## Ta6FeP2 in P-62m, no. 189, +3.38% shear strain between [1-100] and [11-20]
HSE12s+SOC results
computed band gap: 0.00 eV

## C3H9ISn in P21/m
PBE0 results
computed band gap: 5.68 eV

## C4H12Ag2N4O8Pt in P21/c, at 1 GPa
HSE06+D3 results
computed band gap: 2.82 eV

## Zn2HfSe4 in I-42m, no. 121
HSE06 hybrid DFT results
computed band gap: 2.39 eV

## MnCoZn4 in Immm, no. 71, on the lattice of MnRuZn4
HSE06 hybrid DFT results
computed band gap: 0.00 eV

## InBiSb2S3Te3 in Pm
HSE06+D3(BJ) results
computed band gap: 0.57 eV

## MoWIr6Ge8 in R3, no. 146, at 12 GPa
GGA-PBEsol results
computed band gap: 0.00 eV

## Ta4IrAg3Al4 in Amm2, at 10 GPa
TASK results
computed band gap: 0.00 eV

## RuRhCo6 in Pmm2, no. 25, +2% biaxial strain in the (001) plane
GGA-PBEsol results
computed band gap: 0.00 eV

## 3R-NbS2 in R3m, no. 160, at 4 GPa
PBEsol+DMFT results
computed band gap: 0.00 eV
lab value: NbS2 (P63/mmc) at ambient pressure: band gap 0 eV (a metal, no gap)

## La3TaSe7 in Cmcm, no. 63
N12-SX results
computed band gap: 1.47 eV

## LiNi5 in Cmmm, no. 65
PBEsol+DMFT results
computed band gap: 0.00 eV